Simulation summary

SevenNet-0+D3(BJ) (machine-learned potential) predicts that the copper cadmium tin oxide Cu2CdSnO4 (space group C2/m, No. 12) (biaxially strained by -1.2% in the (100) plane) has an E_strain of 1.949 meV atom⁻¹ and a ⟨σ∥⟩ (tension positive) of -1.853 GPa. HSE06@PBE gives the barium tin oxide BaSnO3 (space group Imma, No. 74) ([001] axis strained uniaxially by -0.8%) a calculated band gap Eg of 2.60 eV. Measurements on unstrained BaSnO3 (Pm-3m) find a band gap of 3.15 eV (powder, diffuse reflectance).